{"formula": "C40 VSi2", "sg": "P6422", "xc": "LDA", "density of states within about 0.2 eV of the Fermi level [states/eV per atom]": 0.575}
{"formula": "monoclinic platinum nickel silicide PtNi7Si8", "sg": "Cm, monoclinic", "xc": "GFN1-xTB (tight binding)", "remark": "doubtful: it relaxed to a cell whose proportions differ from the given one's by over 8%", "volume [Å³/atom]": 14.2}
{"formula": "tetragonal Zr5SiN8", "sg": "I-4, tetragonal", "xc": "PBEsol", "electron effective mass [m_e]": 1.97}
{"formula": "trigonal TiW3CN3", "sg": "P3m1, trigonal", "xc": "PET-OMat-S (machine-learned potential)", "volume [Å³/atom]": 10.3}
{"formula": "NaSb", "sg": "P4/mmm", "case": "+1% biaxial strain in the (001) plane", "xc": "PBEsol", "volume [Å³/atom]": 25.6, "experimental value": "unstrained NaSb (P21/c): volume 29.80 Å³/atom (diffraction)"}
{"formula": "α-CsCl", "sg": "Pm-3m", "case": "+1.5% biaxial strain in the (110) plane", "xc": "GW (G0W0 from PBE)", "theoretical smallest direct gap [eV]": 7.392, "experimental value": "unstrained CsCl (Pm-3m): band gap 8.3 eV"}
{"formula": "27R-SiC", "case": "ε_[1-100] = -0.75%, uniaxial", "xc": "Tersoff (force field)", "energy relative to the unstrained cell [meV/atom]": 0.822, "uniaxial stress, positive in tension [GPa]": -3.392}
{"formula": "Bi2PbSnO6", "sg": "R-3", "xc": "HSE06", "theoretical band gap [eV]": 2.80}
{"formula": "Nb2VRe", "sg": "P2/m", "xc": "PBEsol", "lowest optical phonon at the zone centre (negative if imaginary) [cm⁻¹]": 156.9}
{"formula": "hexagonal indium manganese iron oxide In2MnFeO6", "sg": "P-6m2, hexagonal", "case": "sheared by +2.25% between the [0001] and [1-100] axes", "xc": "LDA", "theoretical band gap [eV]": 0.00}
{"formula": "orthorhombic tantalum niobium nitride Ta2NbN3", "sg": "Pmc21, orthorhombic", "xc": "PBE", "lattice constant a [Å]": 2.922, "lattice constant b [Å]": 9.063, "lattice constant c [Å]": 5.235, "density [g/cm³]": 11.90, "mean distance to the nearest neighbour [Å]": 2.087, "shortest distance from N to its first shell of neighbours [Å]": 2.036}
{"formula": "tetragonal Cd-Pt-Zn compound Cd2PtZn", "sg": "P4/mmm, tetragonal", "xc": "PBEsol", "volume [Å³/atom]": 17.3}
{"formula": "monoclinic titanium niobium nitride TiNb2N3", "sg": "C2/m, monoclinic", "case": "(001) plane strained biaxially by -3.6%", "xc": "PBE", "longest distance from Ti to its first shell of neighbours [Å]": 2.109, "strain normal to the (001) plane [%]": 3.767}
{"formula": "tetragonal LiCa2LaTi4O12", "sg": "I4/mmm, tetragonal", "case": "at 8 gigapascals", "xc": "PBE+U", "electron effective mass [m_e]": 0.61}
{"formula": "molybdenum selenide MoSe2", "case": "2D sheet", "xc": "LDA", "hole mass (harmonic mean over directions) [m_e]": 0.632}
{"formula": "trigonal TaSiC2", "sg": "P3m1, trigonal", "xc": "PET-OMAD-S (machine-learned potential)", "elastic constant C44 [GPa]": 53.21, "Poisson's ratio (Hill average)": 0.314, "longitudinal speed of sound in a polycrystal [km/s]": 6.431, "transverse speed of sound in a polycrystal [km/s]": 3.348, "elastic Debye temperature [K]": 484.8}
{"formula": "rhombohedral magnesium tin arsenide MgSnAs2", "sg": "R3m, rhombohedral", "case": "uniaxial ε_[11-20] = +1.5%, ε_⊥ = 0", "xc": "r2SCAN+D3(BJ)", "remark": "doubtful", "density of states within about 0.2 eV of the Fermi level [states/eV per atom]": 0.038}
{"formula": "hafnium tin sulfide HfSn3S8", "case": "2D sheet, biaxial strain ε_∥ = +1%", "xc": "PBE", "ionization potential [eV]": 6.89}
{"formula": "monoclinic strontium tin oxide SrSnO2", "sg": "P21/m, monoclinic", "case": "sheared by +2.25% between the [001] and [010] axes", "xc": "PBEsol", "mean distance to the nearest neighbour [Å]": 2.148, "shortest distance from Sn to its first shell of neighbours [Å]": 2.038, "longest distance from Sn to its first shell of neighbours [Å]": 2.273}
{"formula": "monoclinic magnesium zinc oxide Mg3Zn5O8", "sg": "Pm, monoclinic", "case": "uniaxial ε_[001] = +2%, ε_⊥ = 0", "xc": "PBE", "theoretical smallest direct gap [eV]": 1.483}
{"formula": "rhombohedral lithium platinum fluoride LiPtF6", "sg": "R-3, rhombohedral", "case": "ε_[0001] = -1%, uniaxial", "xc": "AM05", "density of states within about 0.2 eV of the Fermi level [states/eV per atom]": 0.925}
{"formula": "In2GaAlO6", "sg": "Cm", "case": "-3% uniaxial strain along [010], other dimensions held", "xc": "HSE06@PBE", "theoretical band gap [eV]": 3.10}
{"formula": "cubic ScGe2TaO6", "sg": "Fm-3m, cubic", "xc": "PBE", "electron effective mass [m_e]": 0.28}
{"formula": "trigonal W2Se3Te", "sg": "P-3m1, trigonal", "case": "P-3m1-ordered, unlike-pair fraction 24%", "xc": "PET-OMAD-S+D3(BJ) (machine-learned potential)", "shear modulus (Hill average) [GPa]": 47.21, "Young's modulus (Hill average) [GPa]": 116.2, "highest zone-centre vibration of the computed cell [cm⁻¹]": 304.3, "energy relative to the P3m1 order with 6% unlike pairs [meV/atom]": 0.656, "Poisson's ratio (Hill average)": 0.230}